crystal, space group, functional, bulk modulus [GPa], experiment
monoclinic FeSbTe, P21/c, DFT (r2SCAN), 71, -
monoclinic AsBe2Ge2P3, C2, DFT (r2SCAN), 87, -
tetragonal Co5NbTi4, P4/mmm, DFT-PBEsol, 193, -
rhombohedral CrCuO2, R-3m, r2SCAN+U, 170, "bulk modulus = 156.7 GPa (powder, high-pressure X-ray diffraction)"
CuFeO3, R-3, DFT (r2SCAN), 209, -
tetragonal La3N5P, I4/mcm, r2SCAN+rVV10, 139, -
Lu2MnSn2, C2/m, DFT (r2SCAN), 76, -
montebrasite (AlHLiO5P), -, DFT (r2SCAN), 116, -
monoclinic BaBeO4Si, Cm, DFT (r2SCAN), 96, -
Ca2SiB2O7, P-421m, DFT (r2SCAN), 155, -
rhombohedral Pd3Te8, R-3, DFT (r2SCAN), 65, -
Ca2SeBr2, P-3m1, DFT (r2SCAN), 16, -
orthorhombic AsCoMn, Pnma, DFT (r2SCAN), 90, -
hexagonal N2SiTi3, P63/mmc, DFT (r2SCAN), 219, -
orthorhombic MnNbP, Pnma, DFT (r2SCAN), 183, -
orthorhombic CuMn3, Cmcm, DFT (r2SCAN), 92, -
orthorhombic O8SnTi3, Cmmm, DFT (r2SCAN), 228, -
orthorhombic Sr(OH)2·H2O, Pmc21, r2SCAN+rVV10, 53, -
cubic SSe7Zn8, F-43m, r2SCAN+rVV10, 69, -
tetragonal H10K4Mg3, I4/mmm, DFT (r2SCAN), 30, -
Sc3RuSi3, Pnma, DFT (r2SCAN), 127, -
orthorhombic CaPb3Te4, Cmmm, r2SCAN+rVV10, 44, -
trigonal As2FeK3O6, P-3m1, r2SCAN+U, 57, -
wurtzite CdS, P63mc, DFT (r2SCAN), 60, "bulk modulus = 60.7 GPa (greenockite, single crystal, 298 K, adiabatic, constant electric field)"